PBEsol run on N₄ScZr₃ (Cmmm) finished: K_0 = 256 GPa
PBEsol run on Al₄NbZr (F4̄3m) finished: K_0 = 133 GPa
SevenNet-0 (machine-learned potential) run on C₂KO₆Sc (R3̄) finished: K_0 = 42 GPa
PBEsol run on Al₃As₂Ga₂N₃ (Imm2) finished: K_0 = 121 GPa
PBEsol run on Mg₅O₇Zn₂ (I4/mmm) finished: K_0 = 168 GPa
PBEsol run on GeP₆Si₂Zn₃ (C2) finished: K_0 = 90 GPa
PBEsol run on AuLuSSrTe₂ (Cmcm) finished: K_0 = 53 GPa
PBEsol run on AuCu₂La₃ (P4/mmm) finished: K_0 = 64 GPa
PBEsol run on Ca₉SeTe₂ (C2/m) finished: K_0 = 23 GPa
HSE06 run on GaIr₂Ni (P4/mmm) finished: K_0 = 280 GPa
PBEsol run on Sc2AlIn (Fm-3m) finished: K_0 = 78 GPa
PBEsol run on BiHfRh (F4̄3m) finished: K_0 = 140 GPa
MACE-MPA-0 (machine-learned potential) run on Ge₈PbSn₃ (P3m1) finished: K_0 = 54 GPa
LDA run on BaHLiS (P4/nmm) finished: K_0 = 38 GPa
PBEsol run on Cu₄Ge₂Zn (P4/mmm) finished: K_0 = 117 GPa
PBEsol run on WPd4 (I4/m) finished: K_0 = 245 GPa
PET-OMat-S+D3(BJ) (machine-learned potential) run on AlAsO4 (I41md) finished: K_0 = 209 GPa; vs measured: AlAsO4 (low-quartz type, P3121): bulk modulus = 36 GPa (single crystal, single-crystal X-ray diffraction in diamond-anvil cell)
PBEsol run on Cu₇Sn (Fm3̄m) finished: K_0 = 148 GPa
PBEsol run on BGaInSb₃ (Cm) finished: K_0 = 59 GPa
BEEF-vdW run on ordered ZrPTe₀.₅Se₀.₅ (Imm2) finished: K_0 = 97 GPa
PBEsol run on Sb₂SiZn (I4̄2d) finished: K_0 = 57 GPa
PET-OMAD-S (machine-learned potential) run on ordered Hg₀.₂₅Cd₀.₇₅Se₀.₅Te₀.₅ (Cmm2) finished: K_0 = 45 GPa
PET-OMat-S (machine-learned potential) run on Al₂RhSrZn (I4mm) finished: K_0 = 62 GPa
PBEsol run on CaNi₄O₆S₂ (P3̄m1) finished: K_0 = 70 GPa